Calculated properties

Nb2Ta3Ru3 in R-3m, No. 166 by PW91 → volume per atom 17 A^3/atom
aluminium orthovanadate in P-421m, No. 113 by PBEsol → volume per atom 10 A^3/atom
Ga2Al5P2As5 in R3m, No. 160, -4.5% axial strain in the [1-100] direction by PET-MAD-S 1.6 (machine-learned potential) → volume per atom 22 A^3/atom
ReMoS3Se in P3m1, No. 156 by LDA → volume per atom 17 A^3/atom
TaNb2N3 in P21/m, No. 11, -1% axial strain in the [001] direction by PET-OMat-S (machine-learned potential) → volume per atom 11 A^3/atom
altaite (lead monotelluride), (001)-plane biaxial strain: -2% by LDA → volume per atom 31 A^3/atom [measured: unstrained PbTe (Fm-3m): volume = 33.61 Å³/atom (298 K, diffraction)]
Te3SeO12 in P4/m, No. 83, at 2.5 GPa by PBEsol → volume per atom 12 A^3/atom
Se2MoO9 in Cmmm, No. 65, at 6 GPa by PET-MAD-S 1.6 (machine-learned potential) → volume per atom 12 A^3/atom